Calculated properties

## Mg-Pt-Cu-Ga compound MgPtCuGa in F4̄3m, #216
revTPSS results
computed band gap: 0.00 eV

## nickel indium germanide Ni₃In₂Ge in P6/mmm, #191, -2.4% biaxial strain in the (11-20) plane, other dimensions held
PBEsol results
remark: without LO-TO splitting
highest zone-center phonon: 338 cm-1

## francium rubidium hydride Fr₂RbH₃ in I4/mmm, #139, -2% biaxial strain in the (100) plane
PBEsol results
remark: without LO-TO splitting
highest zone-center phonon: 666 cm-1

## zinc hexafluorotitanate (ZnTiF₆) in R3̄, #148
r²SCAN+D3(BJ) results
volume: 12.4 Å³/atom

## B2 ruthenium aluminide, +0.5% biaxial strain in the (110) plane
LDA results
volume: 13.1 Å³/atom
measured: unstrained RuAl (Pm-3m): volume 13.39 Å³/atom (diffraction)

## Al₅N₂P₂Sb in R3m, #160, +1.5% uniaxial strain along [11-20]
r2SCAN results
remark: doubtful
density of states within about 0.2 eV of the Fermi level: 0.169 states/eV per atom

## barium hafnium platinum oxide Ba₂HfPtO₆ in Fm3̄m, #225
PBEsol results
volume: 13.5 Å³/atom

## V-Nb compound VNb in Fd3̄m, #227, on the lattice of TaNb
MACE-MPA-0 (machine-learned potential) results
remark: without LO-TO splitting
highest zone-center phonon: 176 cm-1

## ordered Sn₁.₅Si₁.₅Pb in Amm2, #38
MACE-MPA-0 (machine-learned potential) results
remark: doubtful: the cell and its end members may not have kept one structure
energy of mixing from Sn5Si3 and Pb5Si3 in the Amm2 structure: 20.07 meV/atom

## Y-Ru-Ni compound Y₂RuNi in P4/mmm, #123
HSE06 results
volume: 19.3 Å³/atom

## CaSrICl₃ in R3m, #160
PBEsol results
computed smallest direct gap: 4.412 eV

## hafnium rhodium copper silicide HfRhCuSi₂ in I4̄m2, #119
RPA@r²SCAN results
formation energy: -0.59 eV/atom